{"compound": "GeSiTi", "space_group": "Amm2", "system": "under biaxial strain of +0.75% in the (010) plane", "method": "r2SCAN", "atomic volume [Å3/atom]": 15.3}
{"compound": "In₃Pu", "space_group": "Pm-3m", "method": "mBEEF", "magnetic moment [μB per atom]": 0.00}
{"compound": "LiGe2P3", "space_group": "Cm", "method": "r2SCAN", "enthalpy of formation [eV per atom]": -0.14}
{"compound": "Ba₂LuO₆Ru", "space_group": "Fm-3m", "system": "relaxed from P-1", "method": "HSE06", "remark": "not the ground state", "atomic volume [Å3/atom]": 14.2, "expt.": "volume 14.15 Å³/atom (diffraction)"}